Computed values

formula & symmetry & case & lab value & theory & lowest direct r2SCAN+G0W0 bandgap [eV] & E$_g$,dir − E$_g$ (G0W0 on r2SCAN) [eV] \\
\hline
LiBF$_4$ (lithium tetrafluoroborate) & I4$_1$/amd, No. 141 & - & - & G0W0 from r²SCAN & 14.82 & 0.00 \\
Na$_2$TiS$_3$ & C2/m, No. 12 & start: r²SCAN & - & G0W0 from r²SCAN & 2.42 & 0.22 \\
double perovskite Ba2MgWO6 & Fm-3m & - & - & G0W0 from r²SCAN & 4.84 & 0.06 \\
CsBr$_2$F & P4/mmm, No. 123 & - & - & G0W0 from r²SCAN & 4.70 & 0.09 \\
Na2LiAlF6 & Fm-3m & - & - & G0W0 from r²SCAN & 12.24 & 0.00 \\
Rb$_2$Sn$_2$O$_3$ & R-3m, No. 166 & start: r²SCAN & - & G0W0 from r²SCAN & 2.41 & 0.00 \\
Ge2TeSe & Pmc21 & start: r²SCAN & - & G0W0 from r²SCAN & 1.36 & 0.10 \\
half-Heusler TaRhSn & - & start: r²SCAN & - & G0W0 from r²SCAN & 1.81 & 0.48 \\
Zn$_4$CsP$_3$ & P4/mmm & start: r²SCAN & - & G0W0 from r²SCAN & 0.97 & 0.00 \\
Li$_5$SiN$_3$ & Imm2, No. 44 & start: r²SCAN & - & G0W0 from r²SCAN & 4.39 & 0.00 \\
IrTe$_2$I & Pca2$_1$, No. 29 & start: r²SCAN & - & G0W0 from r²SCAN & 1.51 & 0.09 \\
BiHfTaO6 & Pna21 & start: r²SCAN & - & G0W0 from r²SCAN & 5.35 & 0.23 \\
chalcopyrite lithium gallium telluride & I-42d, No. 122 & start: r²SCAN & band gap = 2.41 eV & G0W0 from r²SCAN & 3.04 & 0.09 \\
α-lithium aluminate & - & start: r²SCAN & - & G0W0 from r²SCAN & 10.33 & 0.13 \\
K2S3 & Cmc21 & start: r²SCAN & - & G0W0 from r²SCAN & 3.35 & 0.05 \\